DFT results

revPBE run on LuPtNiSi2 (No. 107) finished: calculated bandgap energy = 0.00 eV
HSE06@PBE run on sinoite (disilicon dinitride oxide), +2% [001] uniaxial strain finished: calculated bandgap energy = 6.35 eV
GGA-PBEsol run on rutile-type ruthenium dioxide, (001)-plane biaxial strain: +2% finished: calculated bandgap energy = 0.00 eV; vs experiment: unstrained RuO2 (rutile, P42/mnm): band gap 0 eV (metallic, no gap)
GLLB-SC run on defect chalcopyrite ZnGa2S4 (I-4), +1% uniaxial strain along [100] finished: calculated bandgap energy = 3.95 eV
DFT-LDA run on Ag2H (No. 164) finished: calculated bandgap energy = 0.00 eV
PW91 run on NiSi2 (I4/mmm) finished: calculated bandgap energy = 0.00 eV
HSE run on In2AlP3 (P3m1) finished: calculated bandgap energy = 1.82 eV
HSE06@PBE run on ZnS (zinc sulfide) (No. 186), P63mc starting geometry (form 1) finished: calculated bandgap energy = 3.32 eV; vs experiment: ZnS (sphalerite, F-43m): band gap 3.6 eV
vdW-DF2 run on Au5Bi (No. 155) finished: calculated bandgap energy = 0.00 eV
r²SCAN run on Sr2RuNbO6 (No. 87), under biaxial strain of +1.5% in the (001) plane, other dimensions fixed finished: calculated bandgap energy = 0.00 eV
PBE0 run on Mg2ZnO3 (No. 164), -1.2% [0001] uniaxial strain finished: calculated bandgap energy = 5.48 eV
GGA-PBEsol run on CaPb2Zr3O9 (No. 38), -2% [010] uniaxial strain finished: calculated bandgap energy = 3.06 eV
r²SCAN run on rocksalt calcium telluride finished: calculated bandgap energy = 1.98 eV; vs experiment: optical gap 4.1 eV
GW (G0W0@PBE) run on ordered Hf0.75Zr0.25O2 (No. 115) finished: calculated bandgap energy = 6.00 eV
PBE0@PBE run on GeSi3O8 (P3) finished: calculated bandgap energy = 7.40 eV
HSE06@PBE run on Zn6Te5S (No. 157) finished: calculated bandgap energy = 1.92 eV
GGA-PBE run on Cu2GaAlO4 (C2/m), -1.5% biaxial strain in the (001) plane, other dimensions held finished: calculated bandgap energy = 1.45 eV; vs experiment: unstrained CuAl0.5Ga0.5O2 (alloy, R-3m): band gap 2.84 eV (optical absorption)
GW (G0W0@PBE) run on ordered Zr0.5Ti0.5CoBi (No. 115) finished: calculated bandgap energy = 0.94 eV
GGA-PBEsol run on ordered SnS1.25Se0.75 (No. 160), -2.25% uniaxial deformation along [1-100], cell otherwise fixed finished: calculated bandgap energy = 0.31 eV; vs experiment: unstrained SnS1.25Se0.75 (alloy, P-3m1): optical gap 1.71 eV (300 K, piezoreflectance)
r²SCAN run on BaH2GeO4 (No. 122), at 6 GPa finished: calculated bandgap energy = 5.21 eV
HSE03 run on BiSbSe3, sheet, +1.2% biaxial strain in its plane finished: calculated bandgap energy = 0.91 eV
r²SCAN run on TaW2MoSe8 (P3m1), -3.6% biaxial strain in the (0001) plane finished: calculated bandgap energy = 0.00 eV
GGA-PBE run on ordered Ga1.5Al0.5O3 (No. 148) finished: calculated bandgap energy = 3.34 eV; vs experiment: Ga1.5Al0.5O3 (alloy, monoclinic beta, C2/m): band gap 5.15 eV (film, XPS energy loss onset)
GGA-PBE run on ordered Ge0.5Sn2.5N4 (No. 6) (remark: doubtful: the gap is so narrow that the bands may be crossed or inverted) finished: calculated bandgap energy = 0.14 eV